Computed values

compound; space group; case; functional; remark; result; experimental value
Ni3Co2Fe; C2/m, no. 12; under 5 GPa; LDA; -; "density of states at the Fermi level 1.193 states/eV per atom; spin polarisation near the Fermi level -68.60 %; largest spin moment on one atom 2.489 μB"; -
NiPtCoFe; Pmmm, no. 47; -1% equibiaxial strain in (001); PBE; -; "longest distance from Co to its first shell of neighbours 2.621 Å; strain normal to the (001) plane 0.973 %"; -
HfSSe; P3m1, no. 156; +1% equibiaxial strain in (0001); vdW-DF; -; volume 26.2 Å³/atom; -
Sn2PbSrO6; I-42m, no. 121; uniaxial [001] strain of +1%; PBE; -; "lattice constant a 5.738 Å; lattice constant c 8.463 Å; density 7.489 g/cm³; mean distance to the nearest neighbour 2.198 Å; shortest distance from O to its first shell of neighbours 2.080 Å; longest distance from O to its first shell of neighbours 2.116 Å"; -
Mg3Sb2; P-3m1; +1% biaxial strain in the (11-20) plane, other dimensions held; LDA; doubtful: the gap is so narrow that the bands may be crossed or inverted; computed band gap 0.07 eV; unstrained Mg3Sb2 (P-3m1): band gap 0.82 eV (0 K)
SrBiO2I; Cmcm; -; SevenNet-0 (machine-learned potential); -; volume 24.1 Å³/atom; volume 22.80 Å³/atom (diffraction)
GaSc3N4; R-3m, no. 166; uniaxial [11-20] strain of +0.75%; PBEsol; doubtful: the gap is so narrow that the bands may be inverted; hole mass (harmonic mean over directions) 0.512 m_e; -
NiPtCo2Si4; Pm, no. 6; uniaxial [010] strain of -2.4%; r2SCAN; -; "lattice constant a 5.203 Å; lattice constant b 3.256 Å; lattice constant c 5.869 Å; density 8.084 g/cm³; mean distance to the nearest neighbour 2.278 Å; shortest distance from Ni to its first shell of neighbours 2.327 Å"; -
Ni2Co; P-3m1, no. 164; +2.25% shear deformation between [1-100] and [0001]; r²SCAN+rVV10; -; "density of states within about 0.2 eV of the Fermi level 1.010 states/eV per atom; mean Fermi velocity 3.582 10⁵ m/s; spin polarisation near the Fermi level -72.77 %; largest spin moment on one atom 1.918 μB"; -
TaC; R3m; -; rev-vdW-DF2; -; computed band gap 0.00 eV; -
AlInCu2O4; P-3m1, no. 164; uniaxial [1-100] strain of +2.4%; HSE03; -; computed band gap 1.71 eV; -
Ge3Si; P-4m2, no. 115; uniaxial [001] strain of -1%; PBE; -; mean transverse strain 0.269 %; -
WMoO4; Cmmm; -; PBE; without LO-TO splitting; top optical phonon 698 cm-1; -
LiMnAsO4; I-4; -1.6% uniaxial strain along [001]; PBE; doubtful; hole mass (harmonic mean over directions) 9.033 m_e; -
Li2MnN2; P-3m1; -0.75% uniaxial strain along [1-100]; PBEsol; -; net moment 0.60 μB/atom; -
GaFe2PrP; I4mm, no. 107; -; LDA; doubtful; volume 15.1 Å³/atom; -
MnPTe3; -; two-dimensional (2D) nanosheet; r2SCAN; -; net moment 0.99 μB/atom; -
CuPt-ordered GaInAs2; R3m, no. 160; -; PBE; -; energy relative to the P3m1 structure -10.49 meV/atom; -
Na4AgCl5; Immm, no. 71; -1.5% equibiaxial strain in (001); CHGNet 0.3.0 (machine-learned potential); -; volume 22.5 Å³/atom; -
MnP-type cobalt arsenide; -; -3% equibiaxial strain in (001); PBE; -; "longest distance from As to its first shell of neighbours 2.523 Å; strain normal to the (001) plane 3.343 %"; -
GaAlN2; Cm; -2.4% biaxial strain in the (100) plane; HSE06@PBE; -; computed band gap 4.28 eV; -
AgRu2Nb; Fm-3m, no. 225; -; SevenNet-l3i5 (machine-learned potential); -; "shear modulus (Hill average) 36.04 GPa; Young's modulus (Hill average) 102.4 GPa; elastic constant C11 250.6 GPa; elastic constant C12 197.9 GPa; elastic constant C44 44.49 GPa; Poisson's ratio (Hill average) 0.421"; -
Ta7ZrC8; P2/m, no. 10; under 2.5 GPa; PBEsol; -; volume 11.1 Å³/atom; -
mercury telluride (HgTe); P3221, no. 154; -; PET-OMAD-S (machine-learned potential); without LO-TO splitting; top optical phonon 169 cm-1; HgTe (zinc blende, F-43m): highest zone-centre phonon 116 cm⁻¹ (film, 1.5 K, resonant Raman scattering)